Computed values

Compound & Symmetry & System & Method & Remark & Result & experiment \\
\hline
HfPdAl₂ & P4/mmm & on the lattice of HfPdGa2 & SCAN & - & electronic DOS in a window of about ±0.2 eV centered on the Fermi energy 0.390 states/eV per atom; average electron speed at the Fermi level 6.476 10⁵ m/s & - \\
MoCu₂ & P6/mmm & - & LDA & - & electronic DOS in a window of about ±0.2 eV centered on the Fermi energy 0.811 states/eV per atom; average electron speed at the Fermi level 3.040 10⁵ m/s & - \\
Ti₃MoNi₂ & P4/mmm & - & r2SCAN & - & cell volume per atom 14.2 Å³/atom & - \\
ordered MgS₀.₅Te₀.₅ & R3m & +3% biaxial strain in the (0001) plane & HSE12 & - & calculated Eg (direct) 2.705 eV & - \\
ordered In₀.₅Ga₀.₂₅Al₀.₂₅Sb & P3m1 & - & WC & - & cell volume per atom 32.2 Å³/atom & - \\
BiAlO₃ & P4mm & - & HSE06 & - & calculated band-gap energy 2.97 eV & - \\
IrRuGe₄ & P4/mmm & - & PBEsol & - & formation enthalpy -0.14 eV/atom & - \\
Cd₂InBiO₆ & R3 & - & MACE-MPA-0 (machine-learned potential) & - & stiffness matrix element C44 48.10 GPa; VRH Poisson's ratio 0.334; polycrystalline longitudinal elastic wave velocity vl 5.011 km/s; vt (polycrystal) 2.501 km/s; Debye temperature from elastic wave velocities 347.9 K & - \\
IrAgCu3 & Cm & +2.4% biaxial strain in the (001) plane & PBEsol & - & softest optical mode frequency at q = 0 (negative if unstable) 54.19 cm⁻¹ & - \\
Zr₄RhGe & I422 & - & PET-OMAD-S (machine-learned potential) & - & formation enthalpy -0.65 eV/atom & - \\
RbMgBi & P4/nmm & -2.25% biaxial strain in the (110) plane & B1WC & - & calculated Eg (direct) 1.291 eV; strain energy per atom 5.783 meV/atom; mean biaxial stress (tension positive) -1.188 GPa & - \\
Zr₂PdBi₃ & P4̄m2 & on the lattice of Zr2PdSb3 & r2SCAN & - & electronic DOS in a window of about ±0.2 eV centered on the Fermi energy 0.521 states/eV per atom & - \\
WSnO₄ & Pnna & +1.5% biaxial strain in the (001) plane, other dimensions held & PBEsol & without LO-TO splitting & highest phonon wavenumber at q = 0 (without LO–TO splitting) 946 cm⁻¹ & unstrained WSnO4 (Pnna): highest zone-centre phonon = 778 cm⁻¹ (powder, micro-Raman spectroscopy) \\
NaLuAs₂O₇ & C2 & on the lattice of NaScAs2O7 & HSE06+BSE & doubtful & lowest direct exciton binding energy 0.790 eV; optical gap (lowest bright exciton) 5.082 eV; BSE refractive index at 589 nm 1.838 & - \\
Ti₃RuAl₃Sn₂ & P6̄2m & - & MACE-MPA-0 (machine-learned potential) & - & softest optical mode frequency at q = 0 (negative if unstable) 102.2 cm⁻¹ & - \\
ordered Fe₃Sn₀.₅Ge₀.₅ & P4/mmm & on the lattice of Fe6GaGe & HSE06 & doubtful: it relaxed to a cell whose proportions differ from the given one's by over 8% & magnetization M 2.15 μB/atom & - \\